First-principles data

| Compound | Symmetry | Case | Functional | Remark | Result | measured |
|---|---|---|---|---|---|---|
| CaSc$_{2}$SiSe$_{6}$ | P-1 | - | r2SCAN+rVV10 | - | cell volume per atom 26.4 Å³ per atom | - |
| AuInHfF$_{6}$ | P-1 | - | r2SCAN | - | density ρ 7.93 g/cm^3; energy above the convex hull of competing phases 47 meV/atom; cohesive energy 5.01 eV per atom; density of states at the Fermi energy 0.05 per eV per atom | - |
| CuFeGaRhO$_{5}$ | P3m1 | - | r2SCAN+U+rVV10 | - | cell volume per atom 11.0 Å³ per atom | - |
| NaMnFe$_{3}$W$_{2}$O$_{12}$ | R3 | - | r2SCAN+U | - | shear modulus G 41 GPa; elastic modulus 110 GPa | - |
| tungstenite (tungsten disulfide) | P6$_{3}$/mmc | - | HSE06 | - | calculated minimum direct energy gap 2.24 eV; calculated band gap with SOC 1.52 eV | smallest direct gap 1.97 eV (roughly, as the A exciton's energy, at an unstated temperature, by spectroscopic ellipsometry, on exfoliated multilayer flakes), band gap 1.35 eV (layer-type) |
| Cu$_{5}$FeRh$_{6}$O$_{13}$ | Pmn2$_{1}$ | - | r2SCAN+U | - | density ρ 6.80 g/cm^3; energy above the convex hull of competing phases 21 meV/atom | - |
| MoCuAsS | R3m | - | r2SCAN+rVV10 | - | net magnetization 0.00 μB per atom | - |
| TaMn$_{6}$Pd(010) | Amm2 | - | r2SCAN | - | specific surface energy 1.75 J/m^2 | - |
| HfFe$_{2}$Pt$_{5}$ | I4/mmm | - | r2SCAN | - | density ρ 17.45 g/cm^3; energy above the convex hull of competing phases 46 meV/atom; cohesive energy 6.21 eV per atom; density of states at the Fermi energy 0.53 per eV per atom | - |
| Pd$_{3}$Te$_{2}$ | Cmcm | - | r2SCAN | - | cell volume per atom 19.8 Å³ per atom | - |
| lithium metathiogermanate(110) | Cmc2$_{1}$ | - | r2SCAN | - | specific surface energy 0.42 J/m^2 | - |
| Mn3GeC | Pm-3m | - | r2SCAN | - | cell volume per atom 12.8 Å³ per atom | Mn3GeC (I4/mcm): volume 11.68 Å³/atom (diffraction) |
| Rb$_{2}$AuSn | I-4c2 | - | r2SCAN | - | net magnetization 0.00 μB per atom | - |
| Pt$_{2}$VO$_{7}$ | Cc | without spin polarization | r2SCAN+rVV10 | - | cell volume per atom 10.4 Å³ per atom | - |
| Mo$_{2}$SiO$_{5}$ | C2/m | - | r2SCAN | - | calculated bandgap 0.62 eV | - |
| ordered ZnTe$_{0.75}$Se$_{0.25}$ | Pmn2$_{1}$ | - | r2SCAN | - | net magnetization 0.00 μB per atom | - |
| LaBiFe2O6 | R3 | transition: Curie | HSE06 fit to orders, Monte Carlo | - | Curie temperature T$_{C}$ from exchange parameters fitted to HSE06 energies of magnetic configurations 558 K | - |
| ordered Ba$_{0.4}$Sr$_{0.6}$O | P-1 | - | r2SCAN | - | cell volume per atom 18.8 Å³ per atom | - |
| Rb$_{3}$Sb$_{2}$I$_{6}$Br$_{3}$ | P-3m1 | - | diffusion Monte Carlo on cohesion (with LDA's fixed nodes) | - | DMC cohesive energy 2.46 eV per atom | - |
| LaAl$_{4}$Si$_{3}$ | C2/m | - | r2SCAN | - | density ρ 3.32 g/cm^3; energy above the convex hull of competing phases 88 meV/atom; cohesive energy 4.24 eV per atom; density of states at the Fermi energy 0.31 per eV per atom | - |
| Be$_{6}$P$_{3}$N | Ia-3 | - | HSE06 | - | calculated bandgap 1.28 eV | - |
| GeTcO$_{4}$ | P2$_{1}$/c | - | HSE06 | - | calculated minimum direct energy gap 2.84 eV | - |
| NiGa(0001) | P6/mmm | without spin polarization | r2SCAN | - | specific surface energy 1.53 J/m^2 | - |
| magnesium cyanamide | Pnma | - | diffusion Monte Carlo on cohesion (with LDA's fixed nodes, against r2SCAN+rVV10) | - | DMC correction to E$_{coh}$ -0.13 eV per atom | - |
| NiCoS4 | P21/c | - | r2SCAN | - | site magnetic moment (max.) 1.27 μ_B; magnetisation μ$_{0M}$ 0.13 T; absolute value of the spin polarization at E$_{F}$ 100 %; min(E$_{non}$-FM) − E$_{FM}$ -24 meV per magnetic atom | - |
| ErMo$_{3}$ | P2$_{1}$/c | - | r2SCAN | - | density ρ 9.92 g/cm^3; energy above the convex hull of competing phases 48 meV/atom; density of states at the Fermi energy 0.73 per eV per atom | - |
| Ba2As | I4/mmm | - | r2SCAN+rVV10 | - | shear modulus G 14 GPa; elastic modulus 36 GPa | - |
| NbV$_{3}$S$_{8}$ | Cm | double counting: fixed, bands: pbesol, kelvin: 600 | PBEsol+DMFT at 600 K with a fixed double counting, paramagnetic | - | paramagnetic DMFT band gap 0.0 eV; DMFT quasiparticle mass enhancement m*/m$_{b}$ 1.90; Sommerfeld coefficient γ per formula unit from DMFT 73.7 mJ/(mol K²); largest long-lived local moment along one axis in paramagnetic DMFT 0.90 μ_B; largest single-axis instantaneous local moment from dynamical mean-field theory 1.95 μ_B | - |
| ZrMoO$_{5}$ | P-1 | - | r2SCAN+rVV10 | - | ΔE$_{f}$ -2.75 eV per atom | - |
| Ho$_{8}$Ir$_{24}$B$_{5}$ | Pm-3m | - | r2SCAN | - | bulk modulus B$_{0}$ 244 GPa | - |
| SrLaFeMoO6 | P-42c | couplings: orders-hse06, transition: Néel, kelvin: 300 | HSE06 fit to orders, Monte Carlo | classical, and 481 K with the quantum factor | Néel point from a fit to magnetic orders with the HSE06 hybrid functional 278 K | - |
| SrGa2GeSiO8 | P21/c | - | r2SCAN | - | ΔE$_{f}$ -2.49 eV per atom | - |